When rock salt GeSe is calculated with HSE, the calculated least direct gap is 0.15 eV, the calculated band gap with spin-orbit coupling is 0.12 eV and the calculated least direct gap with spin-orbit coupling is 0.12 eV. When GeSe (Pnma) is measured, the smallest direct gap is 1.15 eV (single crystal, room-temperature absorption) and the band gap is 1.13 eV (single crystal, room-temperature absorption).
When CoHfF₆ in No. 166 is calculated with r²SCAN+U, the sizes of spin moments (with spin-orbit coupling, Co) is 2.66 μB.
When La₅Ru₃Al₂ in No. 199 is calculated with r²SCAN, the absorption of a small sphere in water (400 to 700 nm) is 12 μm²/μm³ and the absorption of a small sphere in water (700 to 1350 nm) is 4.1 μm²/μm³.
When La₂IrAu₃Al₄ in No. 115 is calculated with r²SCAN, the field gradient Vzz (La) is 4.81 ×10²¹ V/m², the field gradient's asymmetry (La) is 0.49, the quadrupole coupling size (La) is 23.9 MHz and the highest NQR line (La) is 5.00 MHz.